Simulation summary

In experiments on Cu (Fm-3m), the volume is 11.60 Å³/atom (diffraction). PET-MAD-S 1.6 (machine-learned potential) predicts that Cu (space group Fm-3m) has a cell volume per atom of 11.5 A^3/atom.
vdW-DF-C09 predicts that Nb5W3Se8S8 (space group P1, triclinic) (remark: doubtful) has a D(E) averaged from about 0.4 eV below to about 0.4 eV above E_F of 0.508 states/eV per atom.
HSEsol gives the (100) surface of La4N2Se3 (space group Pnnm) (10.8 Å film) a computed smallest direct gap of 1.638 eV.
GGA-PBEsol gives a neutral N vacancy (site 1 of 2) in TaNbN (space group P31m) (27-atom cell) a D(E) averaged from about 0.4 eV below to about 0.4 eV above E_F of 0.494 states/eV per atom.
GGA-PBE predicts that the point defect Pt(Cu) in LaCu2Si2 (space group I4/mmm, tetragonal) (1 out of 10) has a substitution energy of -1.21 eV.
GGA-PBE predicts that the point defect Ni(Pt) in PtCu2 (space group Immm, orthorhombic) (11.1% Ni-doped) has a D(E) averaged from about 0.4 eV below to about 0.4 eV above E_F of 0.526 states/eV per atom.
GGA-PBEsol gives the rock-salt InN (001) surface (thickness t = 7.0 Å) a surface energy of 0.93 J m⁻².
LDA predicts that a sheet of Sc2Te3 (space group R-3m, rhombohedral) (1L) has an electron affinity of 5.02 eV.
PET-OMat-S (machine-learned potential) predicts that the neutral point defect H(i) in ordered Ge1.5Si1.5N4 (space group P3, trigonal) (28-atom cell, chemical potentials of the pure elements) has a formation energy E_f of 0.80 eV.
In experiments on GaP0.6As0.4 (alloy, F-43m), the smallest direct gap is 2.16 eV (polycrystal, 1e+17 carriers per cm³, 300 K, electroreflectance). r2SCAN+D4 predicts that the (11-20) surface of Ga5P3As2 (space group R3m) (5.9 Å film) has a computed smallest direct gap of 0.869 eV.
LDA predicts that ordered RbBSe0.5S2.5 (space group P2_1, monoclinic) has a computed band-gap energy of 1.83 eV.
r²SCAN predicts that Si3C (space group Imm2) has a D(E) averaged from about 0.4 eV below to about 0.4 eV above E_F of 0.101 states/eV per atom.
Experimentally, Cd0.25Zn0.75O (alloy, P63mc) has a band gap of 2.46 eV (film, near-band-edge luminescence). GGA-PBE predicts that ordered Cd0.25Zn0.75O (space group Pm, monoclinic) has a computed band-gap energy of 0.37 eV.
GGA-PBE gives the point defect F(O) (2-fold site) in Al2H3P3O9 (space group P6_3/m, hexagonal) (1 out of 18) a computed widest DOS gap near the Fermi level E_F of 2.770 eV and a computed occupied-unoccupied gap of 1.417 eV.
LAK gives ordered Si0.5Ge0.5 (space group Iba2, orthorhombic) a D(E) averaged from about 0.4 eV below to about 0.4 eV above E_F of 0.078 states/eV per atom.
PBE+D4 gives the neutral point defect v(Zn) (next to 3 S and 1 Se) in ordered ZnS0.5Se0.5 (space group R3m, rhombohedral) (28-site supercell) a largest atomic spin magnetic moment of 0.000 Bohr magnetons.
LDA gives the delta-AuSn (10-10) surface (space group P6_3/mmc, hexagonal) (thickness t = 18.8 Å) an E_vac − E_F of 4.41 eV.
GGA-PBE gives the neutral point defect Na(Zn) in Na2ZnTaO4 (space group P-6m2, hexagonal) (32-atom cell, chemical potentials of the pure elements) a formation energy E_f of -1.47 eV.
GGA-PBE predicts that the (11-20) surface of InGaPAs (space group R3m) (12.4 Å film) has an average nearest-neighbor distance ⟨d_NN⟩ of 2.444 Å, a distance between the top and bottom atomic planes of the slab of 10.94 Å and a shortest interatomic distance of 2.343 Å.
LDA gives the point defect Cd(Al) in ordered Al0.25In0.75As (space group P-43m, cubic) (1 out of 4) a computed occupied-unoccupied gap of 0.000 eV.
SevenNet-0 (machine-learned potential) gives ordered Ba0.5Sr0.5TiO3 (space group P4/mmm, tetragonal) a cell volume per atom of 12.7 A^3/atom.
GLLB-SC predicts that a sheet of BiSbS3 (space group R3m) (3 layers) has a computed band-gap energy of 1.05 eV.
MACE-MPA-0 (machine-learned potential) gives the (010) surface of NaLiTi2O4 (space group C2/m) (5.8 Å film) a surface energy of 1.00 J m⁻².
GGA-PBEsol gives Bi substituting for Sn (next to 2 S and 4 Se) in a sheet of Sn2GeSSe5 (1 in 6) a substitution energy of 0.93 eV.
PW91 predicts that a (100) film of ordered W0.5Mo0.5Si2 (~8 Å thick ({001} of the parent tetragonal lattice), outermost Si replaced by As) has a D(E) averaged from about 0.2 eV below to about 0.2 eV above E_F of 0.715 states/eV per atom.
HSE06@PBE gives a sheet of GeP (space group C2/m, monoclinic) (3-layer) an electron affinity of 3.96 eV.
LDA predicts that PbSi5C6 (space group Cm) has a conduction-band effective mass of 0.29 m₀.
rVV10 predicts that the neutral point defect v(Te) in ordered Sn0.25Ge0.75Se0.75Te0.25 (space group Pm, monoclinic) (32-site supercell) has a mean outward displacement of first-shell atoms from the defect site of -0.249 Å and a maximum host-atom displacement Δr_max of 0.533 Å.
r²SCAN gives the point defect S(As) (site 6 of 6) in ordered In0.5Ga0.5As (space group Cm, monoclinic) (16.7% S-doped) a lattice constant a of 21.33 Å, a b lattice parameter of 4.283 Å, a lattice parameter c of 7.159 Å, an average distance from the impurity site to the 4 nearest atoms of 2.537 Å and a relative variation of the volume per atom of 0.490 %.
Experimentally, Sr2Pt2Cd (Immm) has a volume of 24.86 Å³/atom (293 K, diffraction). GGA-PBE gives Sr2Pt2Cd (space group Immm) a cell volume per atom of 25.8 A^3/atom.
r²SCAN gives the neutral point defect v(Ti) (site 2 of 2) in ordered Hf0.5Ti0.5Si1.5Ge0.5 (space group Cm, monoclinic) (24-site supercell) a mean outward displacement of first-shell atoms from the defect site of -0.073 Å and a maximum host-atom displacement Δr_max of 0.106 Å.
r²SCAN predicts that the ordered SrSe0.5S0.5 (110) surface (space group P4/mmm, tetragonal) (thickness t = 6.2 Å) has a valence band maximum below the vacuum level of 4.78 eV.